DFT results

We ran DFT-HSE06 on a (010)-oriented orthorhombic Hf3Ti2In surface (space group Cmmm) (19.8 Å film) (remark: doubtful: it includes the strain energy of another functional's geometry) and found that its surface energy per unit area is 2.17 J/m². We ran r2SCAN+D3(BJ) on trigonal Sn3S2Se4 (space group P-3m1) and found that its unit-cell parameter a is 3.771 Å and its c is 18.40 Å. When a (010)-oriented monoclinic MgSnPAs surface (space group Cc) (4.2 Å film) is calculated with DFT-PBEsol, the E_vac − E_VBM is 5.57 eV. We ran EV93 on tetragonal ScPdNi2 (space group P4/mmm) (remark: doubtful: the average over energy may be far from the value at the Fermi level itself, and can even change the other way) and found that its spin polarization near the Fermi level is -32.83 %. When Au_Pd in monoclinic SrPd4Al8 (space group C2/m) (1 in 8) is calculated with MACE-MPA-0 (machine-learned potential), the substitutional energy is 0.95 eV. We ran DFT-r2SCAN on V_C^0 (site 2 of 2) in orthorhombic ZrTa2C3 (space group Immm) (30-atom cell) and found that its average outward movement of the atoms coordinating the defect site is 0.098 Å and its maximum host-atom displacement is 0.142 Å. We ran DFT-HSE06 on P_O (2-fold site) in wolframite-type indium vanadate (space group P2/c) (6.25% P) (remark: doubtful) and found that its calculated width of the largest electronic gap close to E_F is 1.809 eV. When a (110)-oriented monoclinic FePdNi4 surface (space group C2/m) (9.6 Å film) is calculated with DFT-PBEsol, the surface energy per unit area is 2.58 J/m². When a (101)-oriented tetragonal SrRu2Ge2 surface (space group I4/mmm) (4.0 Å film) is calculated with DFT-r2SCAN, the surface energy per unit area is 1.61 J/m². We ran DFT-HSE06 on V_Te^0 (site 1 of 3) in triclinic HgAl2SeTe3 (space group P1) (35-atom cell) and found that its calculated width of the largest electronic gap close to E_F is 1.939 eV and its calculated occupied-unoccupied gap is 1.939 eV. We ran PBEsol+DMFT on FeCo3Ni3 (space group P63/m) and found that its largest lasting magnetic moment of any d shell in the paramagnetic regime is 2.369 μB and its largest equal-time local magnetic moment of any d shell is 2.664 μB. When V_Co^0 (next to 11 Co and 1 Ti) in tetragonal TiCo8 (space group I4/mmm) (27-atom cell) is calculated with SOGGA (remark: doubtful), the mean density of states in a window of roughly ±0.4 eV centred on E_F is 1.183 states/eV per atom, the spin polarization near the Fermi level is -62.31 %, the M_tot per cell is 31.97 μB and the largest single-site spin moment (m_max) is 1.573 μB. As measured, TiTe2 (1T-CdI2 type, P-3m1) has a work function of 5.5 eV ((001) face, very-low-energy electron diffraction). When an atomically thin sheet of 1T-titanium ditelluride (3 layers) is calculated with r2SCAN+rVV10, the electron work function is 5.01 eV. When the (110) surface of TiV2Ir (space group Ama2) (7.8 Å film) is calculated with r2SCAN+SOC, the electron work function is 4.06 eV. We ran WC on tetragonal Fe2PtB2 (space group P4/mbm) and found that its mean density of states in a window of roughly ±0.4 eV centred on E_F is 0.775 states/eV per atom, its spin polarization near the Fermi level is -30.96 % and its largest single-site spin moment (m_max) is 2.049 μB. We ran CAM-B3LYP on V_Pt^0 in tetragonal ordered PtS0.5Se0.5 (space group P-4m2) (32-atom cell) and found that its calculated occupied-unoccupied gap is 2.347 eV. When an atomically thin sheet of rhombohedral indium monotelluride (space group R-3m) (3 layers) is calculated with vdW-DF2, the E_vac − E_VBM is 5.37 eV. When the (100) surface of Ni2CuAl (space group I-4m2) (5.3 Å film) is calculated with DFT-r2SCAN, the electron work function is 4.64 eV. We ran DFT-PBEsol on a neutral V-on-S antisite in CsVS2O8 (space group P-3) (36-atom cell, from the pure elements) and found that its ΔE_f is -3.60 eV. We ran DFT-r2SCAN on a (100)-oriented tetragonal Ru5Ir4 surface (space group I4/mmm) (16.1 Å film) and found that its surface energy per unit area is 3.22 J/m². We ran DFT-PBEsol on monoclinic Ca2HfPbO6 (space group P21/c) and found that its Debye characteristic temperature from elastic data is 452.0 K. When V_S^0 in trigonal PbCd2STe2 (space group P3m1) (24-atom cell, from the pure elements) is calculated with DFT-PBEsol, the ΔE_f is 1.70 eV. When a (110)-oriented tetragonal Sr4Mg3Al surface (space group P4/mmm) (11.4 Å film) is calculated with r2SCAN+rVV10 (remark: doubtful), the mean density of states in a window of roughly ±0.2 eV centred on E_F is 0.965 states/eV per atom. We ran DFT-PBEsol on Si_N (site 2 of 2) in monoclinic Mg3HfTi2N6 (space group C2/m) (1 in 18) (remark: doubtful) and found that its substitutional energy is 6.96 eV.